MnI2·2H2O (space group C2/m) by r²SCAN+U+rVV10 -> volume 17 Å³/atom
Bi4O5F2 (space group P-1, No. 2) by r2SCAN -> volume 18 Å³/atom
K5BrCl4 (space group R-3m, No. 166) by r²SCAN+rVV10 -> volume 31 Å³/atom
Co4Yb5Si14 (space group P21/c, No. 14) by r2SCAN -> volume 16 Å³/atom; vs expt.: volume 15.66 Å³/atom (diffraction)
Sn2InPt9 (space group P4/mmm, No. 123) by r2SCAN -> volume 16 Å³/atom
CrAgKCl6 (space group C2, No. 5) by r²SCAN+U+rVV10 -> volume 27 Å³/atom
YLa3N4 (space group Pm-3m, No. 221) by r2SCAN -> volume 18 Å³/atom
RhHg2KBr8 (space group P-1, No. 2) by r²SCAN+rVV10 -> volume 29 Å³/atom
IrRhPuGe2 (space group I-4m2, No. 119) by r2SCAN -> volume 18 Å³/atom
Sc2InAlC (space group P4/mmm) by r2SCAN -> volume 17 Å³/atom
Pb2PdUS5 (space group Cmc21) by r2SCAN -> volume 24 Å³/atom
TcRb2Cl2F4 (space group C2/m, No. 12) by r2SCAN -> volume 21 Å³/atom